{"compound": "Hg1 La1 Te2", "space_group": "R-3m, no. 166", "system": "with the lattice vectors of KLaTe2", "method": "DFT-PBE", "average distance from each atom to its closest neighbor [Å]": 3.344, "⟨d⟩ from the Hg site to its 6 NNs [Å]": 3.572}
{"compound": "Cu1 O2 Tl1", "space_group": "P4/mmm, no. 123", "system": "optimized at 12 GPa from an initial P4mm cell", "method": "DFT-PBE", "DOS near E_F (about ±0.2 eV) [states/eV per atom]": 0.335, "Fermi velocity averaged over the Fermi surface [10⁵ m/s]": 5.604, "enthalpy relative to the P4/mmm phase [meV/atom]": 1.43}
{"compound": "ordered Zr0.5Ti0.5C", "space_group": "R-3m, no. 166", "method": "DFT-r2SCAN", "DOS near E_F (about ±0.2 eV) [states/eV per atom]": 0.135}
{"compound": "MgZn2Te3", "space_group": "P3m1", "system": "at 2 GPa", "method": "DFT-PBE", "theoretical E_g (direct) [eV]": 1.415}
{"compound": "ordered Zr0.25Hf0.75Si2", "space_group": "Cm, no. 8", "method": "SevenNet-l3i5 (machine-learned potential)", "average volume per atom [A^3/atom]": 16.5}
{"compound": "CsCl-type LaMg", "method": "MS2", "DOS near E_F (about ±0.2 eV) [states/eV per atom]": 1.041, "Fermi velocity averaged over the Fermi surface [10⁵ m/s]": 3.533}
{"compound": "LiInO2", "space_group": "R-3m", "method": "LAK", "average volume per atom [A^3/atom]": 11.2}
{"compound": "Ca1 O6 Sr2 W1", "space_group": "Pmmn, no. 59", "method": "DFT-PBEsol", "theoretical E_g (direct) [eV]": 2.877, "lab value": "Ca1 O6 Sr2 W1 (double perovskite, P21/c): band gap 3.51 eV (powder, optical gap quoted from earlier work)"}
{"compound": "ordered Fe2In0.5Al0.5B2", "space_group": "Cmmm, no. 65", "method": "AM05", "remark": "not the ground state", "DOS near E_F (about ±0.2 eV) [states/eV per atom]": 0.500, "spin polarisation in the vicinity of the Fermi level [%]": -14.58, "maximum spin magnetic moment on a single atom [Bohr magnetons]": 1.284}
{"compound": "La1 Na1 O4 V1", "space_group": "I4mm, no. 107", "system": "applied [001]–[100] shear of +1.8%", "method": "DFT (LDA)", "magnetic moment per atom [μB per atom]": 0.11}
{"compound": "Te2 W1", "system": "2D sheet, uniaxial ΔL/L_0 = -1.6% along the in-plane direction orthogonal to a shortest lattice vector", "method": "DFT-PBEsol", "remark": "without LO-TO splitting", "maximum zone-center phonon frequency (no LO-TO splitting) [cm⁻¹]": 249}
{"compound": "rock salt RbCl", "method": "DFT-PBE", "ε_s": 5.7, "lab value": "static permittivity 5.2 (NaCl type)"}